| Crystal | Space group | System | Theory | Result | experiment |
|---|---|---|---|---|---|
| Sr3Hf3Sb2P4 | P-1 | on the lattice of Ba3Hf3Sb2P4 | r2SCAN+SOC | density of states within about 0.4 eV of the Fermi energy 0.155 states/eV per atom | - |
| Ge₃C₄ | R3m | - | SCAN | density of states within about 0.4 eV of the Fermi energy 0.115 states/eV per atom | - |
| Ga₂SbSe₄ | I4/m | - | HSE06 | density of states within about 0.4 eV of the Fermi energy 0.370 states/eV per atom | - |
| GaAl₂Mn₆Si₃ | Immm | - | optB88-vdW | density of states within about 0.4 eV of the Fermi energy 0.642 states/eV per atom; spin polarization near E_F -42.63 %; maximum local spin moment 1.979 μ_B | - |
| WSn₃SSe₇ | Pm | - | mTASK | density of states within about 0.4 eV of the Fermi energy 0.170 states/eV per atom | - |
| BiFeO3 | R-3c | - | PBEsol+SOC | density of states within about 0.4 eV of the Fermi energy 0.599 states/eV per atom; maximum local spin moment 3.262 μ_B; maximum magnitude of the site-projected orbital moment 0.064 μ_B | BiFeO3 (R3c): ordered moment 3.75 μB (for Fe) |
| Cu2Co2PtNi | P4/mmm | - | WC | density of states within about 0.4 eV of the Fermi energy 1.149 states/eV per atom; spin polarization near E_F -57.45 %; maximum local spin moment 1.744 μ_B | - |
| pyrochlore V₂Lu₂O₇ | - | 6 GPa | r2SCAN-L | density of states within about 0.4 eV of the Fermi energy 0.287 states/eV per atom; spin polarization near E_F 99.13 %; maximum local spin moment 0.980 μ_B | V2Lu2O7 (Fd-3m) at ambient pressure: ordered moment 0.97 μB (powder, for V, 5 K, SQUID saturation moment per V) |
| 4Hb-tantalum disulphide | - | biaxially strained by -1% in the (0001) plane | optB88-vdW | density of states within about 0.4 eV of the Fermi energy 0.536 states/eV per atom; E(ε) − E(0) 2.826 meV atom⁻¹; mean in-plane stress σ_∥ (positive = tensile) -2.388 GPa | - |
| Ga₂In₃MgO₈ | Imm2 | - | PBEsol | density of states within about 0.4 eV of the Fermi energy 0.091 states/eV per atom; G_VRH 53.96 GPa; VRH-averaged elastic modulus E 144.3 GPa; maximum zone-centre phonon frequency ω_max of the modelled cell 574.5 1/cm; alloy formation enthalpy from the F-43m parent compounds MgGa₅O₈ and MgIn₅O₈ 15.19 meV atom⁻¹; Poisson's ratio ν_H in the Hill approximation 0.337 | - |
| BaNiO₃ (barium nickel trioxide) | Pm-3m | - | PBEsol | density of states within about 0.4 eV of the Fermi energy 1.055 states/eV per atom; maximum zone-centre phonon frequency ω_max of the modelled cell 520.4 1/cm; maximum local spin moment 0.525 μ_B | - |
| Pt₉Mn₂Hf | P-3m1 | - | optB88-vdW | density of states within about 0.4 eV of the Fermi energy 0.695 states/eV per atom; spin polarization near E_F 26.55 %; maximum local spin moment 3.757 μ_B | - |
| CoMnLaGe₂ | I-4m2 | - | MS-PBEl | density of states within about 0.4 eV of the Fermi energy 0.682 states/eV per atom; spin polarization near E_F -17.93 %; maximum local spin moment 3.577 μ_B | - |
| cubic perovskite strontium ferrate(IV) | Pm-3m | - | r2SCAN+SOC | density of states within about 0.4 eV of the Fermi energy 0.171 states/eV per atom; maximum local spin moment 3.366 μ_B; maximum magnitude of the site-projected orbital moment 0.014 μ_B | ordered moment 2.7 μB (cubic perovskite, for Fe, 77 K, stoichiometric, helical order) |
| In₃Pd₂NiCa₆ | Cmmm | - | PBEsol | density of states within about 0.4 eV of the Fermi energy 0.564 states/eV per atom; G_VRH 23.39 GPa; VRH-averaged elastic modulus E 60.21 GPa; maximum zone-centre phonon frequency ω_max of the modelled cell 211.8 1/cm; alloy formation enthalpy from the P4/mmm parent compounds Ca₂PdIn and Ca₂NiIn 2.124 meV atom⁻¹; Poisson's ratio ν_H in the Hill approximation 0.287 | - |
| magnetite (triiron tetraoxide) | Fd-3m | - | LDA | density of states within about 0.4 eV of the Fermi energy 1.188 states/eV per atom; spin polarization near E_F -65.84 %; maximum local spin moment 3.175 μ_B | ordered moment 3.7 μB (powder, for Fe, 298 K, B (octahedral) site, room temperature uncertain) |
| SnGeC | F222 | - | SCAN | density of states within about 0.4 eV of the Fermi energy 0.339 states/eV per atom | - |
| Ir₂SrGe₂ | Fmmm | - | BLYP | density of states within about 0.4 eV of the Fermi energy 0.314 states/eV per atom | - |
| Ga₃Co₆NbTi₂ | Immm | - | PBEsol | density of states within about 0.4 eV of the Fermi energy 0.581 states/eV per atom; spin polarization near E_F 35.65 %; maximum zone-centre phonon frequency ω_max of the modelled cell 288.9 1/cm; maximum local spin moment 0.742 μ_B; alloy formation enthalpy from the Fm-3m parent compounds TiCo₂Ga and NbCo₂Ga 2.923 meV atom⁻¹ | - |
| A15 InNb₃ | - | - | OFR2 | density of states within about 0.4 eV of the Fermi energy 1.312 states/eV per atom | - |
| NbLuSe₄ | C2/c | - | r2SCAN+SOC | density of states within about 0.4 eV of the Fermi energy 0.085 states/eV per atom | - |
| La6AsPSe4 | C2/m | - | r2SCAN | density of states within about 0.4 eV of the Fermi energy 0.485 states/eV per atom | - |
| In₄SbN₃ | P-43m | - | HISS | density of states within about 0.4 eV of the Fermi energy 0.221 states/eV per atom | - |
| Sb₃Al₃N₂As₄ | P3m1 | - | PBEsol | density of states within about 0.4 eV of the Fermi energy 0.345 states/eV per atom | - |